Simulation summary

Calculations on FeWO4Cl (Pmmn) (spins parallel) with DFT (LDA) yield a magnetic moment per atom of 0.70 μ_B/atom. With PBEsol+SOC, we obtain for rhombohedral Sc4PtCo2Ga (R-3m, rhombohedral) a magnetic moment per atom of 0.17 μ_B/atom. With DFT-PBEsol, we obtain for trigonal BaMnOsO6 (P312, trigonal) (ε_biax = -4.5% in the (0001) plane) (remark: doubtful) a magnetic moment per atom of 0.11 μ_B/atom. With DFT-PBEsol, we obtain for rhombohedral Hf4Ir2Co (R-3m, rhombohedral) a magnetic moment per atom of 0.11 μ_B/atom. Calculations on Ba2Fe2O5 (P4/mmm) (spins parallel) with MS-PBEl yield a magnetic moment per atom of 0.92 μ_B/atom. Measurements on Fe0.25Co0.25Ni0.25Pt0.25 (alloy, Fm-3m) find a saturation moment per atom of 1.456 μB (50 K, isothermal magnetization curve). Calculations on orthorhombic FeCoPtNi (Pmmm, orthorhombic) with DFT (r2SCAN) yield a magnetic moment per atom of 1.48 μ_B/atom. Calculations on TiCoNi2Ge2 (P4mm) with DFT (r2SCAN) (remark: doubtful: two programs disagree under PBEsol) yield a magnetic moment per atom of 0.50 μ_B/atom. Calculations on orthorhombic FeAu3F7 (Cmmm, orthorhombic) with hybrid DFT (HSE06) yield a magnetic moment per atom of 0.36 μ_B/atom. Calculations on tetragonal Fe3Ir (P4/mmm, tetragonal) (ε_biax = +3.6% in the (001) plane, all other strains zero) with DFT-PBEsol yield a magnetic moment per atom of 2.26 μ_B/atom. Calculations on CrMnSb2O8 (Cmmm) (+2.25% shear strain between [010] and [100]) with DFT (r2SCAN) yield a magnetic moment per atom of 0.58 μ_B/atom. With r2SCAN+D3(BJ), we obtain for trigonal VSn4Te10 (P-3m1, trigonal) (uniaxial ε_[11-20] = -3%, ε_⊥ = 0) (remark: doubtful: it relaxed to a cell whose proportions differ from the given one's by over 8%) a magnetic moment per atom of 0.10 μ_B/atom. With PBEsol+SOC, we obtain for rhombohedral MgLa2VO6 (R-3, rhombohedral) a magnetic moment per atom of 0.10 μ_B/atom. Calculations on YMnCoGe2 (I-4m2) with MGGAC yield a magnetic moment per atom of 0.85 μ_B/atom. Calculations on monoclinic Ba2LaIrO6 (C2/m, monoclinic) with vdW-DF2 yield a magnetic moment per atom of 0.20 μ_B/atom. With DFT (r2SCAN), we obtain for Sr3Cu2Fe2O5S2 (I4/mmm) (+2% biaxial strain in the (001) plane) a magnetic moment per atom of 0.68 μ_B/atom. Calculations on tetragonal Au4MnTe4 (I-42m, tetragonal) with HSE03 yield a magnetic moment per atom of 0.46 μ_B/atom.